Simulation summary

Compound; Symmetry; System; Theory; Result; expt.
cadmium sulfide CdS₂; No. 205; fixed ZnS₂ cell; PBE; "ν_VRH 0.396; longitudinal wave velocity of the polycrystalline aggregate 5.740 km/s; aggregate shear-wave velocity V_S 2.387 km/s; Debye temperature (elastic) 306.9 K"; -
rock salt magnesium selenide; No. 225; -; PBEsol; "ν_VRH 0.222; longitudinal wave velocity of the polycrystalline aggregate 5.428 km/s; aggregate shear-wave velocity V_S 3.245 km/s; Debye temperature (elastic) 392.5 K"; -
germanium (Ge); -; -; r²SCAN; "ν_VRH 0.200; estimated Vickers hardness (empirical correlation) 8.320 GPa; longitudinal wave velocity of the polycrystalline aggregate 5.284 km/s; aggregate shear-wave velocity V_S 3.235 km/s; Debye temperature (elastic) 374.4 K"; Poisson's ratio 0.278 (cubic), Knoop hardness 800 kgf/mm² (diamond, 298 K), longitudinal speed of sound 5.41 km/s, transverse speed of sound 3.26 km/s, Debye temperature 360 K (approximate value)
rock-salt HfC; Fm-3m; -; r²SCAN; "ν_VRH 0.189; longitudinal wave velocity of the polycrystalline aggregate 6.389 km/s; aggregate shear-wave velocity V_S 3.958 km/s; Debye temperature (elastic) 560.9 K"; Poisson's ratio 0.18 (298 K), Debye temperature 461 K (NaCl type, 298 K, diffraction, X-ray Debye-Waller factors)
cubic perovskite strontium tin oxide; -; -; WC; "ν_VRH 0.250; longitudinal wave velocity of the polycrystalline aggregate 6.689 km/s; aggregate shear-wave velocity V_S 3.861 km/s; Debye temperature (elastic) 536.8 K"; -
BaSe; Fm-3m; on the lattice of BaS; WC; "ν_VRH 0.312; longitudinal wave velocity of the polycrystalline aggregate 4.174 km/s; aggregate shear-wave velocity V_S 2.183 km/s; Debye temperature (elastic) 228.9 K"; -
cubic MnZrF6; Fm-3m; -; PBE; "ν_VRH 0.343; longitudinal wave velocity of the polycrystalline aggregate 5.825 km/s; aggregate shear-wave velocity V_S 2.850 km/s; Debye temperature (elastic) 364.2 K"; -
Hf₄C₃N; No. 221; -; r²SCAN; "ν_VRH 0.187; longitudinal wave velocity of the polycrystalline aggregate 6.468 km/s; aggregate shear-wave velocity V_S 4.013 km/s; Debye temperature (elastic) 572.4 K"; -
rock salt barium monosulfide; No. 225; -; PBEsol; "ν_VRH 0.265; longitudinal wave velocity of the polycrystalline aggregate 4.280 km/s; aggregate shear-wave velocity V_S 2.422 km/s; Debye temperature (elastic) 253.2 K"; -
Zr₄CN₃; No. 221; at 7.5 GPa; r²SCAN; "ν_VRH 0.235; longitudinal wave velocity of the polycrystalline aggregate 8.573 km/s; aggregate shear-wave velocity V_S 5.046 km/s; Debye temperature (elastic) 728.0 K"; -
Nb-Ru-Al compound NbRu₂Al; No. 225; -; r²SCAN; "ν_VRH 0.272; longitudinal wave velocity of the polycrystalline aggregate 6.859 km/s; aggregate shear-wave velocity V_S 3.837 km/s; Debye temperature (elastic) 519.2 K"; -
C15 SrPd₂; -; fixed CaPd₂ cell; r²SCAN; "ν_VRH 0.340; longitudinal wave velocity of the polycrystalline aggregate 4.647 km/s; aggregate shear-wave velocity V_S 2.289 km/s; Debye temperature (elastic) 287.3 K"; -
gallium(III) antimonide (GaSb); -; -; PBE; "ν_VRH 0.228; estimated Vickers hardness (empirical correlation) 4.390 GPa; longitudinal wave velocity of the polycrystalline aggregate 3.971 km/s; aggregate shear-wave velocity V_S 2.356 km/s; Debye temperature (elastic) 249.0 K"; Poisson's ratio 0.3 (sphalerite), Knoop hardness 450 kgf/mm², or 4.41 GPa (300 K), longitudinal speed of sound 4.26 km/s (298 K), transverse speed of sound 2.52 km/s, Debye temperature 274 K (zincblende, 200 K, calorimetric)
gallium monophosphide (GaP); -; fixed GaAs cell; LDA; "ν_VRH 0.131; longitudinal wave velocity of the polycrystalline aggregate 5.522 km/s; aggregate shear-wave velocity V_S 3.598 km/s; Debye temperature (elastic) 417.8 K"; "unstrained GaP (F-43m): Poisson's ratio 0.244 (isotropic average of measured elastic constants), longitudinal speed of sound 6.32 km/s (298 K), transverse speed of sound 3.75 km/s; unstrained GaP (sphalerite, F-43m): Debye temperature 446 K"
cubic strontium titanium trioxide; -; -; PBE; "ν_VRH 0.237; longitudinal wave velocity of the polycrystalline aggregate 7.970 km/s; aggregate shear-wave velocity V_S 4.677 km/s; Debye temperature (elastic) 669.5 K"; Poisson's ratio 0.226 (perovskite, 298 K, Hill average of single-crystal elastic constants, ultrasonic pulse), longitudinal speed of sound 8.029 km/s (perovskite, cubic, 298 K, Hill average of single-crystal constants, ultrasonic pulse), transverse speed of sound 4.78 km/s (perovskite structure, polycrystal), Debye temperature 689.6 K (perovskite, cubic, 298 K, from elastic constants, Hill average of single-crystal constants, ultrasonic pulse)
cubic mercury difluoride; -; -; PBE; ν_VRH 0.449; -
FeSi-type ruthenium monosilicide; -; -; PBE; "ν_VRH 0.292; longitudinal wave velocity of the polycrystalline aggregate 6.502 km/s; aggregate shear-wave velocity V_S 3.525 km/s; Debye temperature (elastic) 494.7 K"; -
barium lead titanium oxide Ba₂PbTiO₆; No. 225; -; PBE; "ν_VRH 0.252; longitudinal wave velocity of the polycrystalline aggregate 5.726 km/s; aggregate shear-wave velocity V_S 3.299 km/s; Debye temperature (elastic) 446.8 K"; -
ThRh2; Fd-3m; -; PBEsol; "ν_VRH 0.360; longitudinal wave velocity of the polycrystalline aggregate 4.382 km/s; aggregate shear-wave velocity V_S 2.051 km/s; Debye temperature (elastic) 262.6 K"; -
lithium cesium tungstate (CsLiWO₄); No. 216; -; PBE; "ν_VRH 0.330; longitudinal wave velocity of the polycrystalline aggregate 3.429 km/s; aggregate shear-wave velocity V_S 1.727 km/s; Debye temperature (elastic) 204.7 K"; -
cesium silver gallium fluoride Cs₂AgGaF₆; No. 225; -; PBE; "ν_VRH 0.389; longitudinal wave velocity of the polycrystalline aggregate 3.257 km/s; aggregate shear-wave velocity V_S 1.390 km/s; Debye temperature (elastic) 178.0 K"; -
inverse perovskite LiSrH3; Pm-3m; -; LDA; "ν_VRH 0.104; longitudinal wave velocity of the polycrystalline aggregate 6.215 km/s; aggregate shear-wave velocity V_S 4.130 km/s; Debye temperature (elastic) 621.8 K"; -
rock salt silver monochloride; No. 225; -; PBEsol; "ν_VRH 0.437; longitudinal wave velocity of the polycrystalline aggregate 3.396 km/s; aggregate shear-wave velocity V_S 1.135 km/s; Debye temperature (elastic) 141.2 K"; Poisson's ratio 0.414 (isotropic average of measured elastic constants), longitudinal speed of sound 3.114 km/s (rock salt, 295 K, Hill average of single-crystal elastic constants, ultrasonic pulse), transverse speed of sound 1.194 km/s (rock salt, 293 K, Hill average of single-crystal constants, ultrasonic pulse), Debye temperature 183 K (298 K, calorimetric, fitted to room-temperature data)
GaY3N4; P-43m; -; PBEsol; "ν_VRH 0.385; longitudinal wave velocity of the polycrystalline aggregate 5.748 km/s; aggregate shear-wave velocity V_S 2.490 km/s; Debye temperature (elastic) 331.7 K"; -